DFT results

Within a hybrid's calculation of manganese's light (HSE06 ΔSCF on r²SCAN+U's structure, scaled to measurement), BiCd2O2(PO4) [Pna2_1, No. 33] is found to have an Eem(Mn²⁺) of 1.70 eV.

strontium cadmium zinc fluoride (SrCdZnF6) [Cmc2_1, No. 36] (ion: Mn2+) was studied in a hybrid's calculation of manganese's light (HSE06 ΔSCF on r²SCAN+U's structure, scaled to measurement), where its Eem(Mn²⁺) equals 2.24 eV.